Calculations on chalcopyrite ZnSiAs2 (space group I-42d) with GGA-PBEsol yield a lowest zone-center optical phonon frequency (negative if imaginary) of 70.88 1/cm, a direction-averaged lattice contribution to the thermal conductivity at 300 K of 19.35 W/m-K, a lattice thermal conductivity κ⊥ (normal to c) at 300 K of 19.61 W/m-K, a c-axis lattice thermal conductivity at 300 K of 18.81 W/m-K and a direction-averaged lattice contribution to the thermal conductivity at 300 K with every element isotopically pure of 20.01 W/m-K. Experimentally, it has a thermal conductivity of 0.14 W/(cm K) (300 K), a thermal conductivity of 14 W/(m K) (298 K) and a thermal conductivity of 14 W/(m K) (300 K).
With HSE, we obtain for Mg2Hg2TeSe3 (space group Fmm2) a calculated band gap of 1.4 eV.
Calculations on Ba2CuAu (space group R3m) with HSE yield a DOS near EF (about ±0.2 eV) of 0.528 states/eV per atom and an average electron speed at the Fermi level of 4.292 10⁵ m/s.
Calculations on ScGaAl2N4 (space group Pmm2) (under biaxial strain of -1% in the (001) plane) with GGA-PBEsol yield a static εr of 10.
Calculations on SrAl5 (space group F-43m) with GGA-PBEsol yield a density ρ of 2.997 g cm⁻³, an average nearest-neighbour interatomic distance of 2.944 Å, an a of 7.901 Å and a d_avg (Al site to first-shell neighbours) of 3.000 Å.
With GGA-PBEsol, we obtain for InGeSb (space group R-3m) (remark: metallic, and in good metals electrons carry most of the heat; the lattice part leaves out scattering by electrons, so may be too high) a lowest zone-center optical phonon frequency (negative if imaginary) of 29.29 1/cm, a lattice thermal conductivity κ⊥ (normal to c) at 300 K of 5.155 W/m-K and a direction-averaged lattice contribution to the thermal conductivity at 300 K with every element isotopically pure of 5.053 W/m-K.
With GGA-PBEsol, we obtain for LaPtSb (space group I41md) a V/N of 25 Å^3/atom.
Calculations on Pb2NiN2 (space group Fmmm) with GGA-PBEsol (remark: doubtful: it relaxed to a cell whose proportions differ from the given one's by over 8%) yield a DOS near EF (about ±0.4 eV) of 0.712 states/eV per atom, a maximum zone-centre phonon frequency ω_max of the modelled cell of 658.9 1/cm and a largest atomic spin magnetic moment of 0.156 μ_B.
Calculations on SrPt2Al (space group R-3m) with DFT-LDA yield a ΔHf of -0.9 eV/atom.
Calculations on chalcopyrite ZnSnP2 (space group I-42d) with PET-OMAD-S (machine-learned potential) yield a V/N of 22 Å^3/atom.
Calculations on Ba4PO (space group P2/m) with MACE-MPA-0 (machine-learned potential) yield a ΔHf of -1.2 eV/atom.
With DFT-LDA, we obtain for In4NSbPAs (space group Cm) a V/N of 25 Å^3/atom.
Calculations on Al3Ni2 (space group Immm) (under biaxial strain of -1% in the (100) plane) with PBEsol+DMFT yield a largest paramagnetic-state d-shell local moment at long times of 0.046 μ_B, a maximum instantaneous local moment of a d shell of 0.942 μ_B and a ratio of the quasiparticle effective mass to the band mass of 1.141.
Calculations on Rb2AgTlI4 (space group P2/m) (using the Rb2KTlI4 cell parameters) with GGA-PBEsol yield a lowest zone-center optical phonon frequency (negative if imaginary) of -42.17 1/cm.
With GGA-PBEsol, we obtain for Sn5Si3 (space group Pm) a ΔHf of 0.1 eV/atom.
With r²SCAN, we obtain for Au2HgGeS2Se2 (space group C2) an effective mass of electrons of 0.41 m_0.
Calculations on LaScTa2O8 (space group C2) with PBE0-1/3 (remark: without LO-TO splitting) yield a highest-frequency Γ mode without LO–TO splitting of 826 1/cm.
Calculations on SrCaRhGa (space group R3m) with r²SCAN yield a resistivity ρ at 300 K of 26 μΩ cm.
With MACE-MPA-0+D3(BJ) (machine-learned potential), we obtain for V4I5Br3 (space group Cm) (remark: not the ground state) a bulk modulus B of 18 GPa.
With r2SCAN+rVV10, we obtain for Hf2Ti3VN6 (space group P-3m1) a V/N of 10 Å^3/atom.
With GGA-PBEsol, we obtain for NbZr2CN2 (space group I4mm) (using the HfZr2CN2 cell parameters) a DOS near EF (about ±0.2 eV) of 0.321 states/eV per atom, a direction-averaged Drude plasma frequency of 6.440 eV, a ħω_p,ab of 7.442 eV, an intraband plasma frequency ωp (E ∥ c) of 3.696 eV, a product of resistivity and electron mean free path, averaged over directions of 9.168 10⁻¹⁶ Ω m² and a basal-plane ρλ of 7.068 10⁻¹⁶ Ω m².
With r²SCAN, we obtain for GeTiO4 (space group P21/c) a V/N of 10 Å^3/atom.
With r²SCAN, we obtain for La4RuZn (space group Cmmm) a density ρ of 5.661 g cm⁻³, an average nearest-neighbour interatomic distance of 2.841 Å, an a of 9.876 Å, a b of 10.31 Å, a cell length c of 4.160 Å and an average Zn-site bond length (6 nearest neighbors) of 3.106 Å.
Calculations on Ag2Al2TeSe3 (space group Pm) with r2SCAN+rVV10 (remark: doubtful: it includes the strain energy of another functional's geometry) yield an energy relative to the composition-weighted average of AgAlTe2 and AgAlSe2 in their Pmn21 forms of 12.95 meV/atom.
With r2SCAN0, we obtain for tetrarooseveltite (BiAsO4) a calculated band gap of 5.4 eV.
Calculations on CsPbBr3 (space group I4/mcm) (under biaxial strain of -0.8% in the (110) plane) with HSE yield a calculated Eg (direct) of 2.474 eV.
With GGA-PBEsol, we obtain for Sr4O3 (space group P-43m) (remark: doubtful: two programs disagree under PBEsol) a ΔHf of -2.2 eV/atom.
With HSE, we obtain for Ta2Nb2GeSi (space group P4mm) a ΔHf of -0.5 eV/atom.
Calculations on InRhPdZn (space group F-43m) with SCAN+rVV10 yield a DOS near EF (about ±0.2 eV) of 0.463 states/eV per atom and an average electron speed at the Fermi level of 5.574 10⁵ m/s.
Calculations on CaRuRhP2 (space group I-4m2) (using the SrRuRhP2 cell parameters) with HSE yield a DOS near EF (about ±0.2 eV) of 0.252 states/eV per atom.
With GGA-PBEsol, we obtain for TiPtRu2 (space group P4/mmm) a DOS near EF (about ±0.2 eV) of 1.022 states/eV per atom, an average electron speed at the Fermi level of 4.100 10⁵ m/s, a modulus of rigidity (Hill average) of 145.6 GPa, an E_VRH of 371.9 GPa, a single-crystal elastic constant C11 of 408.4 GPa and a single-crystal elastic constant C12 of 210.0 GPa.
Calculations on RbBaAgVSe4 (space group I-4) with PET-OMat-S (machine-learned potential) yield a single-crystal elastic constant C11 of 43.63 GPa, a single-crystal elastic constant C12 of 19.83 GPa, a single-crystal elastic constant C13 of 15.66 GPa, a single-crystal elastic constant C33 of 42.40 GPa and a single-crystal elastic constant C44 of 2.82 GPa.